Computed values

[PBEsol] monoclinic Sb2Ga2PAs3 in Pm: hole mass (harmonic mean over directions) = 0.390 m_e, shear modulus (Hill average) = 18.35 GPa, Young's modulus (Hill average) = 46.92 GPa, Poisson's ratio (Hill average) = 0.278, longitudinal speed of sound in a polycrystal = 3.397 km/s
[r2SCAN] orthorhombic Ba2TiSnO6 in Amm2, uniaxial strain ∥ [001]: +2%, transverse dimensions constant: mean distance to the nearest neighbour = 2.135 Å, shortest distance from Ba to its first shell of neighbours = 2.829 Å, longest distance from Ba to its first shell of neighbours = 3.066 Å
[PET-OMat-S (machine-learned potential)] hexagonal Zr3Ag4Ge2 in P-62m (remark: without LO-TO splitting): top optical phonon = 212 cm-1
[PET-MAD-S 1.6 (machine-learned potential)] GaAl2NAs2 in P3m1 (remark: without LO-TO splitting): top optical phonon = 587 cm-1
[PBEsol] ordered GaTe0.5Se0.5, 2D form, uniaxial Δa/a0 = +2%, with a the shortest lattice vector: energy relative to the unstrained cell = 2.325 meV/atom, uniaxial stress, positive in tension = 1.183 N/m
[PET-OMat-S (machine-learned potential)] hcp Co in P63/mmc, biaxially strained by +2.4% in the (0001) plane: lowest optical phonon at the zone centre (negative if imaginary) = 151.7 cm⁻¹
[PBEsol] C14 Laves phase TiFe2 in P63/mmc: volume = 11.8 Å³/atom; vs experimental value: volume = 13.00 Å³/atom (diffraction)
[revPBE] tetragonal LaCo2GeSi in I4mm, biaxially strained by -0.75% in the (110) plane: density of states within about 0.2 eV of the Fermi level = 0.817 states/eV per atom